DFT results

cubic Be4Te3Se [No. 215] by PBE0@PBE => calculated band gap 3.26 eV
sphalerite (ZnS), 5 GPa by PBEsol => V/N 18.1 Å^3/atom [measured: ZnS (F-43m) at ambient pressure: volume = 20.51 Å³/atom (diffraction)]
cassiterite (SnO2), 3 GPa by PBE0@PBE => calculated band gap 3.61 eV [measured: SnO2 (rutile, P42/mnm) at ambient pressure: band gap = 3.62 eV (298 K)]
γ-MgAgSb by LDA => electronic DOS in a window of about ±0.2 eV centered on the Fermi energy 0.159 states/eV per atom, Fermi-surface average of v_F 7.302 10⁵ m/s
rhombohedral ZnGeN2 [No. 166] by PBEsol => m_h* (harmonic average over directions) 0.620 m0, G_Hill 101.7 GPa, Young's modulus E in the Hill approximation 263.7 GPa, c11 446.2 GPa, c12 127.7 GPa
rutile IrO2, +2.4% (001) biaxial strain by PBEsol => unit-cell parameter a 4.579 Å, unit-cell parameter c 3.104 Å, ρ_calc 11.44 g cm⁻³, average nearest-neighbor distance 1.982 Å, shortest bond length from Ir to its first coordination sphere 1.982 Å, first-shell Ir bond distance (max.) 1.996 Å [measured: unstrained IrO2 (rutile, P42/mnm): a = 4.49, c = 3.14 Å; unstrained IrO2 (tetragonal, P42/mnm): density = 11.72 g/cm³]
tetragonal CdAs2 [No. 98], 0.5 GPa by PBEsol => V/N 24.4 Å^3/atom
A15 V3Si [No. 223] by PBEsol (remark: without LO-TO splitting) => maximum zone-center phonon frequency (no LO-TO splitting) 352 cm-1
Hf2Ni [I4/mcm] by WC => electronic DOS in a window of about ±0.2 eV centered on the Fermi energy 0.976 states/eV per atom
hexagonal HfWAlC [No. 187] by PBEsol => V/N 14.4 Å^3/atom
tetragonal Ge3Si [No. 115] by PBE => E_form 0.02 eV/atom
rhombohedral MgGeN2 [No. 160] by PBEsol (remark: without LO-TO splitting) => maximum zone-center phonon frequency (no LO-TO splitting) 822 cm-1
cubic LiAg [No. 221], in the ScAg lattice by PBE+SOC (remark: doubtful) => Fermi-surface average of v_F 9.003 10⁵ m/s
rock-salt BaTe [Fm-3m] by PBEsol => c44 11.14 GPa, Poisson's ratio (Voigt–Reuss–Hill average) 0.264, isotropic aggregate V_P 3.278 km s⁻¹, aggregate shear-wave velocity V_S 1.856 km s⁻¹, Debye temperature (elastic) 176.9 K
HfN [P63/mmc], on the lattice of NbN by r²SCAN => electron-phonon resistivity at 300 K 13.6 micro-ohm cm [measured: unstrained HfN (cubic, Fm-3m): resistivity = 33 μΩ cm (298 K)]
cubic Laves phase LaAl2 [Fd-3m] by PBEsol+SOC => electronic DOS in a window of about ±0.2 eV centered on the Fermi energy 0.638 states/eV per atom
Ta3HfC4 [Pm-3m] by PET-MAD-S 1.6 (machine-learned potential) (remark: without LO-TO splitting) => maximum zone-center phonon frequency (no LO-TO splitting) 623 cm-1
L10 AuCu by PBEsol => E_form -0.06 eV/atom [measured: formation enthalpy = -18 kJ/mol, or -0.0932 eV per atom (at 320 K, by liquid tin solution calorimetry)]
B32 LiAl, under uniaxial strain of -2% in the [110] direction by PBEsol => V/N 15.6 Å^3/atom
hexagonal TaMoN2 [No. 187], in the VMoN2 lattice by r²SCAN => average nearest-neighbor distance 2.111 Å, Ta-site bond length averaged over the 6 nearest neighbours 2.130 Å
tetragonal BaAl4 [No. 139] by r²SCAN => V/N 23.6 Å^3/atom
A15 V3Ge [Pm-3n] by PBE => electronic DOS in a window of about ±0.2 eV centered on the Fermi energy 1.483 states/eV per atom
WCu [P4/nmm] by PBE => calculated band gap 0.00 eV
CaPb3Se4 [Pm-3m] by r²SCAN (remark: doubtful: it includes the strain energy of another functional's geometry) => E_form -1.09 eV/atom